Crystal & Space group & Case & Method & Remark & Result & expt. \\
\hline
LaYAl2O6 & P-3m1, no. 164 & - & MACE-MPA-0 (machine-learned potential) & - & G_VRH 35.48 GPa; VRH Young's modulus 98.57 GPa; elastic stiffness coefficient c11 149.7 GPa; elastic stiffness coefficient c12 137.7 GPa; elastic stiffness coefficient c13 133.7 GPa; elastic stiffness coefficient c33 268.8 GPa & - \\
ordered Zr0.25Hf0.75O2 & P-4m2, no. 115 & - & MACE-MPA-0 (machine-learned potential) & - & mean atomic volume 14 Å³ per atom & - \\
YGaSc2In2N6 & C2, no. 5 & at 2 GPa & PBE & - & mean atomic volume 12 Å³ per atom & - \\
GaAl2B3N6 & P3m1 & +3% shear strain between [11-20] and [1-100] & r2SCAN & - & nearest-neighbor distance averaged over all atoms 1.649 angstrom; minimum first-shell distance around Al 1.798 angstrom; maximum distance from Al to its first-shell neighbors 1.878 angstrom & - \\
BaSrHf2O6 & P4/mmm & at 9 GPa & HSE06@PBE & - & calculated minimum direct band gap 5.736 eV & - \\
ordered MgSe0.25Te0.75 & P-4m2, no. 115 & +0.75% biaxial strain in the (100) plane & MACE-MPA-0 (machine-learned potential) & - & strain energy 0.739 meV atom⁻¹; average in-plane stress (σ_xx + σ_yy)/2 (tensile > 0) 0.487 GPa & - \\
CaSrTi2O6 & P4mm & - & HSE06 & - & calculated minimum direct band gap 4.019 eV & - \\
WSn3S7Se & P3m1, no. 156 & - & HSE03 & - & calculated energy band gap 0.0 eV & - \\
Ba2ZrTiO6 & Fm-3m, no. 225 & -0.8% biaxial strain in the (110) plane & PBEsol & without LO-TO splitting & highest-frequency Γ mode without LO–TO splitting 792 cm⁻¹ & - \\
InGaAl4P6 & C222 & +0.75% uniaxial strain along [010] & PBEsol & - & hole conductivity effective mass (directional harmonic mean) 0.292 m0; strain energy 0.279 meV atom⁻¹; tension-positive uniaxial stress 0.593 GPa & - \\
PdNiSi2 & Pmn21, no. 31 & -0.5% uniaxial strain along [001] & PBEsol & - & maximum distance from Pd to its first-shell neighbors 2.801 angstrom; average strain perpendicular to the loading direction 0.192 % & - \\
ordered Ge1.5Si1.5N4 & Pm, no. 6 & - & PBEsol & - & hole conductivity effective mass (directional harmonic mean) 1.156 m0 & - \\
ordered AlSe0.5S0.5 & P-3m1, no. 164 & - & CHGNet 0.3.0+D3(BJ) (machine-learned potential) & - & elastic stiffness coefficient c44 9.98 GPa; Poisson's ratio from the Hill-averaged bulk and shear moduli 0.360 & - \\
In2O3 & Pbcn & - & PBE & - & mean atomic volume 13 Å³ per atom & In2O3 (R-3c): volume = 12.61 Å³/atom (diffraction) \\
Ca6P3Br2Cl & P31m, no. 157 & - & PBE+D3(BJ) & doubtful & hole conductivity effective mass (directional harmonic mean) 1.210 m0 & - \\
ordered HgS0.5Te0.5 & R3m, no. 160 & - & PBEsol & - & ρ 7.775 g/cm3; nearest-neighbor distance averaged over all atoms 2.615 angstrom; unit-cell parameter a 4.384 angstrom; unit cell dimension c 21.59 angstrom; ⟨d⟩ from the Hg site to its 4 NNs 2.695 angstrom & - \\
Rb2Ag2Ti2PN3 & Fmm2 & - & PBEsol & - & electron effective mass m* 0.51 m0 & - \\
YScInN3 & P3m1 & - & PBEsol & - & electron effective mass m* 0.47 m0 & - \\
HfZr3O8 & I-42m & +1.5% uniaxial strain along [001], other dimensions held & PBE & - & electron effective mass m* 0.87 m0 & - \\
InAlPAs & R3m, no. 160 & - & RPBE & - & calculated energy band gap 0.9 eV & - \\
Si2N2O & Cmc21 & - & LDA & - & minimum optical phonon frequency ω_min at the Γ point (imaginary modes negative) 175.5 cm⁻¹ & - \\
ordered In0.75Ga0.25Te & - & 2D slab, +3% biaxial strain in its plane & PBE & - & calculated energy band gap 0.8 eV & - \\
LaYS3 & P3m1 & -0.5% uniaxial strain along [11-20] & PBEsol & - & mean atomic volume 24 Å³ per atom & - \\
Rb2SnGeBr6 & P4/mmm, no. 123 & on the lattice of Rb2SnGeI6 & PBEsol & - & nearest-neighbor distance averaged over all atoms 3.130 angstrom; ⟨d⟩ from the Br site to its 2 NNs 2.999 angstrom & - \\